When Ru2TiWO8 [P2/m] (under uniaxial strain of +1.5% in the [001] direction) is calculated with DFT (r2SCAN), the unit-cell parameter a is 4.699 angstrom, the lattice constant b is 2.857 angstrom, the lattice parameter c is 9.630 angstrom, the calculated density is 7.217 g/cm3, the avg. NN distance rNN is 1.945 angstrom and the shortest bond length from Ti to its first coordination sphere is 1.928 angstrom.
We ran DFT-PBEsol on NiPtCoMn [Pmmm] ((001) plane strained biaxially by +3%, remaining dimensions unchanged) and found that its avg. NN distance rNN is 2.603 angstrom, its shortest bond length from Pt to its first coordination sphere is 2.603 angstrom and its longest center-to-vertex distance in the Pt coordination polyhedron is 2.621 angstrom.
When Cd3MgS2Se2 [Cm] (biaxially strained by -1% in the (001) plane) is calculated with DFT-PBEsol, the electron band mass is 0.12 m_e.
We ran DFT (r2SCAN) on ZrMoN2 [P-6m2] (+2% biaxial strain in the (10-10) plane) and found that its mean atomic volume is 11.3 Å3/atom.
When NiKPS4 [P4_2/mnm] (biaxially strained by +3% in the (001) plane) is calculated with DFT-PBE (remark: doubtful), the direction-averaged hole mass mh (harmonic mean) is 4.723 m_e.
We ran HSE06@PBE on Sn2CdZnO6 [R3] (pressurized to 10 GPa) and found that its calculated electronic band gap is 3.24 eV.
We ran DFT-PBE on vacancy-ordered double perovskite caesium hexachloroplumbate(IV) and found that its lowest zone-centre optic mode frequency (negative when imaginary) is 31.66 cm-1, its one-third of the trace of the high-frequency dielectric tensor is 3.000, its direction-averaged n(0) is 1.732 and its ne − no is 0.000.
When Ga3Al3N4P2 [Cm] (-1.2% biaxial strain in the (001) plane) is calculated with PET-MAD-S 1.6 (machine-learned potential), the energy relative to the unstrained structure is 2.995 meV per atom and the average of the two in-plane principal stresses (tension taken as positive) is -3.045 GPa.
When NiCuAgPt [Pmmm] (in the unit cell of PtAgCuAl) is calculated with DFT-PBEsol, the magnetic moment is 0.05 μB per atom.
When face-centered cubic elemental tin is calculated with WC, the mean atomic volume is 26.6 Å3/atom. When Sn (I41/amd) is measured, the volume is 27.06 Å³/atom (298 K, diffraction).
We ran DFT-PBEsol on ZnCdSSe [P3m1] and found that its lowest zone-centre optic mode frequency (negative when imaginary) is 44.49 cm-1.
When nickel dibromide (NiBr2) [R-3m] (biaxially strained by +0.8% in the (0001) plane) is calculated with PBE+D3(BJ), the calculated electronic band gap is 0.62 eV. In the lab, unstrained NiBr2 (R-3m) shows a band gap of 3.5 eV (single crystal, 100 K, photoconductivity).
We ran DFT (r2SCAN) on orthorhombic lanthanum orthotantalate (under +1.5% shear between [100] and [010]) (remark: doubtful) and found that its direction-averaged hole mass mh (harmonic mean) is 2.563 m_e.
We ran rigid-ion Morse (force field) on Ti2GeO6 [C222] (+2.4% uniaxial strain along [100]) and found that its mean atomic volume is 18.6 Å3/atom.
We ran DFT-PBEsol on CrCuTe2 [P-4m2] and found that its formation energy per atom is 0.12 eV per atom.
We ran DFT-PBEsol on aluminium (Al) [Fmmm] and found that its calculated density is 2.456 g/cm3, its avg. NN distance rNN is 2.676 angstrom, its unit-cell parameter a is 3.925 angstrom, its lattice constant b is 3.954 angstrom, its lattice parameter c is 9.403 angstrom and its average distance from the Al site to its 7 nearest neighbors is 2.780 angstrom. Experiment gives Al (cubic, Fm-3m) a density of 2.7 g/cm³ (293 K).
When TaNbAsP [Imm2] (-0.75% biaxial strain in the (001) plane) is calculated with vdW-DF, the average Fermi velocity is 3.252 10⁵ m/s.
When Au2In3Al [Cmmm] is calculated with PET-OMat-S (machine-learned potential) (remark: without LO-TO splitting), the highest-frequency Γ mode without LO–TO splitting is 231 cm-1.
When a sheet of ordered Sn0.5Ge0.5Te (+2% in-plane biaxial strain) is calculated with PET-MAD-S 1.6 (machine-learned potential) (remark: doubtful: it relaxed to a cell whose proportions differ from the given one's by over 8%; without LO-TO splitting), the highest-frequency Γ mode without LO–TO splitting is 188 cm-1.
When yttrium trichloride (YCl3) [P6_3/m] ([0001] axis strained by -2.4%, remaining dimensions unchanged) is calculated with DFT (r2SCAN) (remark: doubtful), the direction-averaged hole mass mh (harmonic mean) is 1.246 m_e.
We ran DFT-PBE on NbNiAl2 [I4/mmm] (remark: doubtful: the cell is unstable against strain in DFT) and found that its C11 is 184.9 GPa, its C12 is 94.19 GPa, its C13 is 116.5 GPa, its C33 is 202.0 GPa and its C44 is -23.61 GPa.
When CdHf2 [I4/mmm] is calculated with DFT (r2SCAN), the lowest zone-centre optic mode frequency (negative when imaginary) is 85.46 cm-1.
We ran DFT-PBE on layered perovskite SRO214 (biaxially strained by -0.8% in the (001) plane) and found that its unit-cell parameter a is 3.850 angstrom, its lattice parameter c is 12.96 angstrom, its calculated density is 5.885 g/cm3, its avg. NN distance rNN is 2.128 angstrom, its shortest bond length from Sr to its first coordination sphere is 2.454 angstrom and its longest center-to-vertex distance in the Sr coordination polyhedron is 2.729 angstrom. Experiment gives unstrained Sr2RuO4 (I4/mmm) a = 3.86, c = 12.729 Å (100 K, diffraction). Experiment gives unstrained Sr2RuO4 (K2NiF4 type, I4/mmm) a density of 5.911 g/cm³.
We ran DFT (LDA) on CSi5 [P3m1] and found that its ΘD (elastic) is 647.9 K.
We ran DFT-PBE on RuCu3 [P4/mmm] and found that its near-Fermi-level density of states (DOS, window half-width ≈ 0.2 eV) is 0.799 states/eV per atom and its average Fermi velocity is 4.235 10⁵ m/s.
We ran PW91 on face-centered cubic nickel and found that its magnetic moment is 0.62 μB per atom. In experiments on Ni (Fm-3m), the saturation moment per atom is 0.6 μB (fcc).
We ran PET-OMat-S (machine-learned potential) on Na3AsSe4 [P-42_1c] and found that its VRH shear modulus G is 9.16 GPa, its modulus of elasticity (Hill average) is 23.71 GPa, its C11 is 31.74 GPa, its C12 is 13.02 GPa, its C13 is 13.33 GPa and its C33 is 29.71 GPa.
We ran LAK on Ag2BaGeS4 [I-42m] (biaxially strained by +3% in the (001) plane) and found that its mean atomic volume is 25.6 Å3/atom. Experiment gives unstrained Ag2BaGeS4 (I-42m) a volume of 23.36 Å³/atom (diffraction).
When AlB5N6 [Amm2] (pressurized to 6 GPa) is calculated with LAK (remark: doubtful), the direction-averaged hole mass mh (harmonic mean) is 1.139 m_e.
When A-type scandium(III) oxide is calculated with DFT-PBE, the lowest zone-centre optic mode frequency (negative when imaginary) is 176.9 cm-1 and the one-third of the trace of the high-frequency dielectric tensor is 5.152. Experimentally, Sc2O3 (Ia-3) has an electronic permittivity of 4 (square of refractive index).
When TaSi4C5 [Cm] is calculated with PET-OMat-S (machine-learned potential), the mean atomic volume is 11.2 Å3/atom.
When ordered Sn0.125Ge0.25Si0.625 [P3m1] (biaxially strained by -1.6% in the (0001) plane) is calculated with rev-vdW-DF2, the calculated electronic band gap is 0.00 eV.